First-principles data

crystal & space group & case & measured & functional & remark & result \\
\hline
PbLaS & P4/nmm & (110) surface & - & r2SCAN+rVV10 & - & surface energy 0.69 J/m² \\
Bi1 O4 V1 & I4$_{1}$/acd & - & Bi1 O4 V1 (C2/c): thermal conductivity = 1.74 W/(m K) (polycrystal, 96% dense, 295 K, laser flash diffusivity with DSC heat capacity) & Slack's formula on r2SCAN's elastic constants & - & lattice thermal conductivity at 300 K by Slack's formula 0.6 W/(m K) \\
Ca1 Ga2 Nd2 O7 & Cc & - & - & TASK & 4f levels left out & calculated excess of the least direct gap over the band gap in TASK 0.00 eV \\
Al7 Ba16 S40 Sb7 Sn1 Ti1 & Cm & - & - & HSEsol & - & net moment 0.00 μB per atom \\